SevenNet-l3i5 (machine-learned potential) gives Sr<sub>3</sub>Nb<sub>2</sub>SnO<sub>9</sub> (space group P4/mmm) an elastic stiffness constant C<sub>44</sub> of 53.04 GPa, a ν<sub>H</sub> of 0.300, a polycrystalline longitudinal sound velocity of 6.649 km/s, a transverse sound velocity v<sub>t</sub> of the polycrystalline aggregate of 3.557 km/s and an elastic Debye temperature θ<sub>D</sub> of 492.7 K. DFT (PBE) predicts that V4CN3 (space group P3m1) has a computed E<sub>gap</sub> of 0.00 eV. DFT (PBEsol) predicts that Mg<sub>2</sub>HfZrO<sub>6</sub> (space group P4/mmm) has a volumetric mass density of 5.141 g/cm^3, a mean nearest-neighbour distance of 2.194 angstrom, an a of 4.059 angstrom, a c of 8.121 angstrom and a mean Mg-site bond distance (CN = 12) of 2.871 angstrom. HSE06@PBE gives cubic perovskite strontium zirconium oxide a computed E<sub>gap</sub> of 5.17 eV. DFT (PBE) predicts that BaHg<sub>2</sub>SnSe<sub>4</sub> (space group I222) has a volumetric mass density of 6.543 g/cm^3, a mean nearest-neighbour distance of 2.737 angstrom, an a of 6.994 angstrom, a b-axis lattice constant of 8.391 angstrom, a c of 8.416 angstrom and a mean Hg-site bond distance (CN = 2) of 2.777 angstrom. Experimentally, SiO2 (P42/mnm) at ambient pressure has an optical gap of 8.75 eV (single crystal, 290 K, optical absorption threshold). HSE06@PBE gives SiO2 (space group P41212) (at 6 GPa) a computed minimum direct energy gap of 7.838 eV. DFT (PBEsol) predicts that ordered Ge<sub>1.5</sub>Si<sub>1.5</sub>N<sub>4</sub> (space group P-6) (under uniaxial strain of +3% in the [1-100] direction) (remark: doubtful) has an E<sub>strained</sub> − E<sub>unstrained</sub> of 7.826 meV/atom. DFT (PBEsol) predicts that InAlO<sub>3</sub> (space group R-3c) has an elastic Debye temperature θ<sub>D</sub> of 529.9 K. r2SCAN meta-GGA predicts that Ga2PAs (space group Pm) (remark: without LO-TO splitting) has an ω<sub>max</sub>(Γ) of 368 cm-1. In the lab, SrTiO3 (Pm-3m) shows an electron mass of 1.8 mₑ (roughly, a density-of-states mass, at light doping, below 9 K, from the electronic specific heat, on Nb-doped single crystals). TASK gives cubic SrTiO3 (space group Pm-3m) (at 3 GPa) an average electron effective mass of 0.63 m_0. DFT-LDA predicts that SbTe (space group Fm-3m) (started as rocksalt) has an average volume per atom of 30.2 A^3/atom. rev-vdW-DF2 gives YInN<sub>2</sub> (space group R-3m) a computed E<sub>gap</sub> of 1.44 eV.